First-principles data

1. boron nitride (BN) [#194]: MS2 volume per atom 5.3 A^3/atom; vs experiment: BN (F-43m): volume = 5.91 Å³/atom (diffraction)
2. Mo1 S3 Se3 W2, 2D sheet, +1.2% in-plane uniaxial strain perpendicular to the shortest lattice vector: PBE (remark: doubtful) VBM depth below vacuum 5.31 eV
3. Pt3 S3 Se1 Te2, 2D sheet, under an in-plane biaxial strain of -1%: PBE strain energy E$_{s}$ 2.539 meV atom⁻¹, mean in-plane 2D stress (positive = tensile) -0.886 N/m
4. Ca$_{3}$MnO$_{4}$ (calcium manganese oxide) [#12], +1% biaxial (010) strain at constant perpendicular cell length: LDA+U largest on-site spin moment 4.581 μ_B, strain energy E$_{s}$ 2.535 meV atom⁻¹, average in-plane stress (tensile positive) 3.187 GPa
5. C2 Si1 Ti1 [#156]: PBE hole effective mass m$_{h}$* harmonically averaged over directions 1.519 m0
6. Bi1 Sb1 Se1 Te2 [#44]: PBE volume per atom 31.4 A^3/atom
7. Zr$_{10}$Al$_{3}$Sb$_{3}$ (zirconium aluminum antimonide) [#189]: AM05 computed VBM–CBM gap 0.00 eV
8. PdAuBi$_{8}$ intermetallic [#21], -2.25% strain along [010], no Poisson relaxation: PBE mean density of states in a window of roughly ±0.2 eV centred on E$_{F}$ 0.551 states/eV per atom
9. PbSn₂Nd [P4/mmm]: PBE D$_{calc}$ 8.688 g/cm^3, ⟨d$_{NN}$⟩ 3.411 Å, length of lattice vector a 4.837 Å, lattice parameter c 4.811 Å, average distance from the Nd site to its 12 nearest neighbors 3.414 Å
10. ordered Sn$_{0.5}$Ge$_{1.5}$SiN$_{4}$ [#6]: SCAN computed VBM–CBM gap 2.86 eV
11. theta-aluminum(III) oxide, ε_[010] = +3%, uniaxial: PBE length of lattice vector a 11.77 Å, lattice parameter b 3.029 Å, lattice parameter c 5.677 Å, D$_{calc}$ 3.453 g/cm^3, ⟨d$_{NN}$⟩ 1.805 Å, minimum first-shell distance around Al 1.773 Å; vs experiment: Al2O3 (C2/m): a = 11.854, b = 2.904, c = 5.622 Å (neutron powder diffraction, on the paper's own axes); unstrained Al2O3 (θ, monoclinic, C2/m): density = 3.56 g/cm³
12. platinum (Pt) [#225], external pressure of 16 GPa: PBEsol computed VBM–CBM gap 0.00 eV; vs experiment: Pt (Fm-3m) at ambient pressure: band gap = 0 eV (a metal, no gap)